Cu5Si (space group P-62m, hexagonal) was studied in GGA-PBEsol, where its compression modulus equals 171 GPa.
KTiTaO5 (space group Pnma, orthorhombic) was studied in r²SCAN, where its modulus of elasticity in shear equals 36 GPa and its Young's modulus of elasticity equals 93 GPa.
Within r²SCAN, SrCu2GeS4 (space group I-42m, tetragonal) is found to have an E_surf of the energetically most favourable (001) termination of 0.313 J/m^2.
chalcopyrite MgSiAs2 was studied in HSE06+D3, where its computed VBM–CBM gap equals 1.7 eV. As measured, MgSiAs2 (I-42d) has a band gap of 1.83 eV.
SrBiO2Cl (space group Cmcm, orthorhombic) was studied in r²SCAN+rVV10, where its electron effective mass equals 0.70 mₑ.
Within r²SCAN+rVV10, AgPtAsS2 (space group Cmc21) is found to have a modulus of elasticity in shear of 22 GPa and a Young's modulus of elasticity of 63 GPa.
Within r²SCANh, Mg8Cd3SnS12 (space group P1, triclinic) is found to have a computed minimum vertical gap between the valence and conduction bands of 2.64 eV, a computed band gap including spin-orbit coupling of 2.34 eV, a calculated density of 3.00 g/cm^3 and a formation energy with respect to competing phases of 67 meV/atom.
Gd3GaO6 (space group Cmc21) was studied in r²SCAN (remark: the magnetic order is undecided), where its total magnetic moment per atom equals 0.0 μB per atom.